Computed values

1. SnHfS4 (space group P-3m1, trigonal): PBE+D3(BJ) mass per unit volume 5.344 g cm⁻³, mean NN distance 2.558 Å, cell parameter a 3.631 Å, lattice parameter c 11.58 Å, average Sn-site bond length (6 nearest neighbors) 2.572 Å
2. NbW3Te8 (space group P-6m2): LDA (remark: doubtful) electronic density of states near the Fermi level (within about 0.4 eV) 0.279 states/eV per atom
3. ordered Mg0.5Zn2.5As2 (space group P-42m, tetragonal), cell parameters taken from MgCd5As4: GGA-PBE mean NN distance 2.757 Å, average Zn-site bond length (4 nearest neighbors) 2.769 Å
4. FeGaO3 (space group R32, rhombohedral), +1.2% (11-20) biaxial strain: GGA-PBE (remark: not the ground state) cell parameter a 5.142 Å, lattice parameter c 13.91 Å, mass per unit volume 5.491 g cm⁻³, mean NN distance 1.967 Å, shortest center-to-vertex distance in the Ga coordination polyhedron 1.951 Å, longest Ga–neighbour distance in the first coordination sphere 2.142 Å [experiment: unstrained FeGaO3 (phase not stated): density = 5.53 g/cm³ (Ga(2-x)Fe(x)O3 with x about 1, orthorhombic)]
5. Al5CdCu3Mn3 (space group P4mm, tetragonal): WC net spin moment 0.55 μB per atom
6. Fe3Co2 (space group I4/mmm), +1.5% biaxial strain in the (001) plane: GGA-PBE electronic density of states near the Fermi level (within about 0.2 eV) 0.604 states/eV per atom, electron spin polarization in an energy window around EF -53.71 %, maximum site-projected spin moment 2.799 μ_B
7. Zn3SeTe2 (space group Imm2, orthorhombic): LDA (remark: without LO-TO splitting) highest Γ-point phonon frequency 225 cm-1
8. BiSrNO2 (space group I4/mcm, tetragonal), under 2.5 GPa pressure: AM05 (remark: doubtful) electronic density of states near the Fermi level (within about 0.2 eV) 0.365 states/eV per atom
9. MnCoNi (space group P3m1): PET-OMat-S (machine-learned potential) elastic stiffness constant C44 90.24 GPa, VRH Poisson's ratio 0.114, vL (polycrystal) 5.160 km s⁻¹, vt (polycrystal) 3.407 km s⁻¹, elastic-constant Debye temperature TD 504.7 K
10. Ni3Co4TaSi4 (space group Pm, monoclinic): r²SCAN (remark: doubtful: it includes the strain energy of another functional's geometry) heat of formation -0.31 eV/atom
11. MnCo3Fe8O16 (space group P-4m2): PBE+U net spin moment 0.93 μB per atom [experiment: Co0.75Mn0.25Fe2O4 (alloy, Fd-3m): saturation moment per atom = 0.4232 μB (nanostructure, 5 K, SQUID magnetometry to 50 kOe)]
12. CsCuClI (space group P4/mmm, tetragonal): HSE calculated band gap 1.83 eV
13. ordered In0.25Ga0.75Sb (space group Amm2, orthorhombic): GGA-PBE lowest ω_opt(Γ) (< 0 if imaginary) 34.08 cm-1
14. ordered PbS0.2Te0.8 (space group I4/mmm, tetragonal), +2% (001) biaxial strain: AM05 (remark: doubtful) harmonic average of the effective mass of holes over crystal directions 0.135 m_e
15. ordered InP0.5As0.5 (space group P-4m2, tetragonal): GGA-PBE V/N 27.8 A^3/atom
16. Ta2SnMnO8 (space group C2/m, monoclinic): GGA-PBEsol net spin moment 0.42 μB per atom
17. Hf4TiCN4 (space group R3m): SevenNet-l3i5 (machine-learned potential) bulk modulus 243 GPa
18. PtTe2, 2D form: GGA-PBE electron affinity (EA) 4.05 eV
19. Al2Ni (space group I4/mmm, tetragonal), [001]–[100] shear strain: +6.75%: r²SCAN lowest ω_opt(Γ) (< 0 if imaginary) 175.0 cm-1
20. Si8C7Ge (space group P3m1), at 1 GPa: LDA electronic density of states near the Fermi level (within about 0.4 eV) 0.109 states/eV per atom
21. Ge8SiC (space group Imm2, orthorhombic), [100]–[010] shear strain: +3.38%: r2SCAN+rVV10 energy relative to the unstrained structure 3.287 meV per atom, shear stress component 1.553 GPa
22. Pd2Ni2GeSi3 (space group Pm): SevenNet-l3i5 (machine-learned potential) shear modulus (VRH average) 31.19 GPa, VRH Young's modulus 87.51 GPa
23. ReMo3S8 (space group P-6m2, hexagonal): LDA electronic density of states near the Fermi level (within about 0.4 eV) 0.255 states/eV per atom, maximum site-projected spin moment 0.000 μ_B
24. FeB-type TiSi, under uniaxial strain of +3% in the [001] direction, other dimensions fixed: GGA-PBEsol electronic density of states near the Fermi level (within about 0.2 eV) 0.351 states/eV per atom
25. HfO2 (space group Pca21): rSCAN (remark: doubtful: it includes the strain energy of another functional's geometry) E − E(P21/c) 21.87 meV per atom
26. zinc-blende CdSe (space group F-43m): HSE calculated smallest direct gap 1.227 eV [experiment: band gap = 1.67 eV (zincblende)]
27. Sc4GeAlC2 (space group P-6m2, hexagonal), +1.5% axial strain in the [0001] direction: GGA-PBEsol electronic density of states near the Fermi level (within about 0.2 eV) 0.463 states/eV per atom
28. Sn4ZrHfS12, 2D form, uniaxially strained by +4% along a shortest lattice vector: PBE0@PBE calculated smallest direct gap 2.860 eV
29. Ta2SbAsO10 (space group Pm, monoclinic), under 10 GPa pressure: GGA-PBE V/N 12.9 A^3/atom
30. Tl8Cr4Er (space group I4/mmm, tetragonal): GGA-PBE cell parameter a 10.28 Å, lattice parameter c 5.907 Å
31. LiAuF6 (space group R-3), +0.8% biaxial strain in the (0001) plane: LDA (remark: without LO-TO splitting) highest Γ-point phonon frequency 623 cm-1
32. HfZr3O8 (space group Pmm2), +2% biaxial strain in the (100) plane: GGA-PBEsol electron effective mass m* 0.83 m_e